First-principles data

PbHfO3 (space group R3m)
functional: HSE
calculated energy gap: 4.1 eV
observed: PbHfO3 (perovskite, Pbam): band gap = 3.4 eV (optical measurement)

hcp cobalt (space group P63/mmc)
functional: r²SCAN
remark: without LO-TO splitting
highest Γ-point phonon frequency: 118 cm-1